Computed values

Calculations on W₄CoNi (R3̄m) with PET-OMat-S (machine-learned potential) yield a lowest optical phonon at the zone centre (negative if imaginary) of -51.99 cm⁻¹.
With optB88-vdW, we obtain for SnGeO2 (P4/nmm) a volume of 17 Å³/atom.
With PBE+SOC, we obtain for ordered Mg₀.₅Cd₀.₅ (Fd3̄m) (on the lattice of LiCd) a calculated band gap of 0.0 eV.
Calculations on monoclinic ZrO₂ (+1.6% biaxial strain in the (010) plane) with revPBE (remark: doubtful) yield a hole mass (harmonic mean over directions) of 2.661 m_e.
Calculations on 10H-ZnS (P63mc) (+1% biaxial strain in the (10-10) plane) with Stillinger-Weber (force field) yield a volume of 20 Å³/atom. In experiments on unstrained ZnS (10-layer polytype, P63mc), the volume is 19.76 Å³/atom (diffraction).
With MACE-MPA-0 (machine-learned potential), we obtain for Fe6PtNi (P-6m2) a lowest optical phonon at the zone centre (negative if imaginary) of 70.00 cm⁻¹.
Calculations on ordered CdSe₀.₅Te₀.₅ (R3m) (-2% biaxial strain in the (0001) plane) with GGA-PBE (remark: without LO-TO splitting) yield a top optical phonon of 166 cm-1.
Calculations on Na3As-type Na₃Sb (-2.4% biaxial strain in the (11-20) plane) with GGA-PBEsol yield a lowest optical phonon at the zone centre (negative if imaginary) of 44.37 cm⁻¹.
Calculations on RbW2O6 (Fd-3m) (-0.8% biaxial strain in the (001) plane) with LDA yield a volume of 15 Å³/atom.
With GGA-PBEsol, we obtain for HfWVC₃ (P3̄m1) a calculated band gap of 0.0 eV.
With GGA-PBE, we obtain for Al₂TaNbN₄O₂ (P1) a lattice constant a of 5.451 Å, a lattice constant b of 5.833 Å, a lattice constant c of 5.842 Å, a density of 4.170 g/cm³, a mean distance to the nearest neighbour of 1.837 Å and a shortest distance from Al to its first shell of neighbours of 1.770 Å.
With GGA-PBE, we obtain for NbCrAlC (P6₃mc) an energy of formation of -0.3 eV/atom.
Calculations on a sheet of HfNI (+1% biaxial strain in its plane) with PET-OMat-S+D3(BJ) (machine-learned potential) yield an energy relative to the unstrained cell of 2.774 meV/atom and a mean in-plane stress, positive in tension of 2.216 N/m.
Calculations on NaLiMn₂O₄ (P2) (-3% uniaxial strain along [001]) with PBE+U yield a net moment of 0.0 μB/atom.
Calculations on Ba₂Ru₂N₃F₃ (Fmm2) (-0.8% uniaxial strain along [100]) with LDA yield a density of states within about 0.2 eV of the Fermi level of 0.189 states/eV per atom.
With PBE+D3(BJ), we obtain for SnSe₂ (P3̄m1) (on the lattice of SnS2) (remark: doubtful: the gap is so narrow that the bands may be crossed or inverted) a calculated band gap of 0.1 eV. In the lab, unstrained SnSe2 (P-3m1) shows a band gap of 1.0 eV.
With GGA-PBEsol, we obtain for ordered W₀.₈Mo₀.₂C (Cm) (-3% uniaxial strain along [010]) a density of states within about 0.2 eV of the Fermi level of 0.157 states/eV per atom, an energy relative to the unstrained cell of 20.64 meV/atom and a uniaxial stress, positive in tension of -20.86 GPa.
With mBJ, we obtain for CaSnHf₂O₆ (Amm2) a hole mass (harmonic mean over directions) of 0.896 m_e.
Calculations on ordered Ta₀.₅Nb₀.₅C (P6̄m2) with SevenNet-0 (machine-learned potential) yield a shear modulus (Hill average) of 50.40 GPa and a Young's modulus (Hill average) of 141.2 GPa.
Calculations on InAl₂P₃ (P3m1) (at 6 GPa) with HSE yield a calculated smallest direct gap of 2.930 eV.
Calculations on Cu with GGA-PBE yield an elastic constant C44 of 78.80 GPa. In experiments on Cu (Fm-3m), the C44 is 75.4 GPa (at room temperature, by averaging published measurements, on single crystals).
Calculations on Sc2InGaS6 (Cm) (+1% biaxial strain in the (001) plane) with GGA-PBEsol yield a lattice constant a of 13.21 Å, a lattice constant b of 3.783 Å, a lattice constant c of 8.996 Å, a density of 3.633 g/cm³, a mean distance to the nearest neighbour of 2.397 Å and a shortest distance from In to its first shell of neighbours of 2.434 Å.
Calculations on Cu₂CdHfO₄ (P3̄m1) with r²SCAN yield an energy of formation of -1.5 eV/atom.
Calculations on Pt₃PdSi₄ (Pm) (-2% biaxial strain in the (010) plane) with GGA-PBEsol yield a volume of 15 Å³/atom.
Calculations on Cr₂CN (R3̄m) (no spin) with LDA yield a density of states within about 0.4 eV of the Fermi level of 1.182 states/eV per atom and an energy relative to the ferromagnetic start of 82.46 meV per Cr atom.
With TPSS, we obtain for a 2D sheet of BiSbS₃ an electron affinity of 4.3 eV.
Calculations on Ga₂AlSb₃ (I4̄m2) with LDA yield a volume of 28 Å³/atom.
Calculations on a sheet of TiVSe2Te2 (+2% biaxial strain in its plane) with GGA-PBEsol yield a mean distance to the nearest neighbour of 2.567 Å, a height between the outermost atoms of 3.252 Å, a shortest distance from Ti to its first shell of neighbours of 2.497 Å and a longest distance from Ti to its first shell of neighbours of 2.780 Å.
Calculations on C (Ia-3) (-1.2% biaxial strain in the (110) plane) with Tersoff (force field) yield a volume of 5 Å³/atom. Experimentally, unstrained C (Fd-3m) has a volume of 5.67 Å³/atom (diffraction).
Calculations on SiO₂ (P6₄22) (-2.4% biaxial strain in the (0001) plane, other dimensions held) with r²SCAN yield a mean electron mass of 0.53 m_e. In experiments on SiO2 (amorphous), the electron mass is 0.5 m_e (film, tunnelling effective mass, thermally grown thin oxide, Fowler-Nordheim tunnelling).
Calculations on TaNbS2Te2 (P3m1) with optB88-vdW yield a density of states within about 0.2 eV of the Fermi level of 1.102 states/eV per atom.
With GGA-PBE, we obtain for MnFe₂CoNi₈ (P4/mmm) (-3% uniaxial strain along [001]) a net moment of 1.3 μB/atom.